At the HSE06 level, the Ba-Au-Bi compound Ba2AuBi in Fm-3m, No. 225 shows a calculated band gap of 0.75 eV. According to PBEsol, hafnon (hafnium silicate) has a calculated band gap of 5.37 eV. In the lab, HfSiO4 (amorphous) shows a band gap of 6.0 eV. According to HSE06, Ga4GeS4 in Pa-3 has a calculated band gap of 2.97 eV. At the HSE06 level, ordered InAs0.25P0.75 in Amm2, No. 38 shows a calculated band gap of 1.10 eV. At the r2SCAN+rVV10 level, barium cadmium selenide (Ba2CdSe3) in Pnma, No. 62 shows a calculated band gap of 2.16 eV. According to HSE06, thallium titanium oxide (Tl2Ti4O9) in C2/m, No. 12 has a calculated band gap of 3.95 eV. At the r2SCAN level, potassium thioantimonite in P213, No. 198 shows a calculated band gap of 3.06 eV. At the r2SCAN level, InSiO3 in P-31m shows a calculated band gap of 2.47 eV. At the DD-r2SCANH with spin-orbit coupling level, Sr2OI2 in Ibam, No. 72 shows a calculated band gap of 5.21 eV. At the HSE06 level, lithium calcium arsenide (LiCaAs) in Pnma, No. 62 shows a calculated band gap of 1.84 eV. According to r2SCAN, zirconium cobalt silicide (ZrCo2Si2) in I4/mmm, No. 139 has a calculated band gap of 0.00 eV. At the TASK level, barium orthovanadate in R-3m, No. 166 shows a calculated band gap of 4.62 eV. Experiment gives it an optical gap of 3.57 eV (powder, diffuse reflectance edge). At the GW (G0W0@r2SCAN) level, NaScSi2O6 pyroxene shows a calculated band gap of 8.70 eV. At the HSE06 level, gadolinium tin iodide (Gd2SnI2) in R-3m, No. 166 shows a calculated band gap of 0.28 eV. At the r2SCAN+rVV10 level, lanthanum gallium telluride (LaGaTe2) in Cmcm, No. 63 shows a calculated band gap of 0.00 eV. At the r2SCAN level, the Ca-Au-In compound Ca2AuIn in Fm-3m, No. 225 shows a calculated band gap of 0.00 eV. At the HSE06 level, mercury chromium oxide (Hg3CrO6) in P-1, No. 2 shows a calculated band gap of 2.48 eV. At the r2SCAN level, Y3Sb2Te in I4/mmm shows a calculated band gap of 0.00 eV. At the r2SCAN level, K2CaP2O6 in R-3m shows a calculated band gap of 5.42 eV. At the HSEsol level, NaMgPS4 in I-4 shows a calculated band gap of 4.07 eV. At the r2SCAN+rVV10 level, zinc beryllium telluride (ZnBe2Te3) in Imm2, No. 44 shows a calculated band gap of 2.23 eV. According to r2SCAN, CdAlSbSe in R3m, No. 160 has a calculated band gap of 0.90 eV. According to G0W0 with spin-orbit coupling, scandium molybdenum oxide (Sc6MoO12) in R-3, No. 148 has a calculated band gap of 4.08 eV. According to HSE06, GdBN2 in R-3c, No. 167 has a calculated band gap of 3.41 eV. According to an optimally tuned hybrid with spin-orbit coupling, silver cadmium aluminum telluride (AgCdAlTe3) in Cc, No. 9 has a calculated band gap of 1.65 eV. According to HSE06, manganese tin sulfide (Mn2SnS4) in Pnma, No. 62 has a calculated band gap of 2.03 eV. At the r2SCAN+rVV10 level, Sr3Nb2O8 in R-3 shows a calculated band gap of 5.04 eV. At the HSE06 level, Li2SrSiTe4 in I-42m shows a calculated band gap of 1.26 eV. According to TASK, MgCdZn2S4 in I-42m has a calculated band gap of 3.84 eV. According to r2SCAN+rVV10, magnesium manganese sulfide (Mg4MnS5) in I-4, No. 82 has a calculated band gap of 3.15 eV. According to r2SCAN, indium chromium fluoride (In3CrF6) in R-3, No. 148 has a calculated band gap of 1.52 eV. According to HSE06, gadolinium bismuth oxide (GdBiO3) in R-3, No. 148 has a calculated band gap of 3.89 eV. In experiments on GdBiO3 (fluorite-type cubic, Fm-3m), the band gap is 2.25 eV (powder, UV-Vis diffuse reflectance).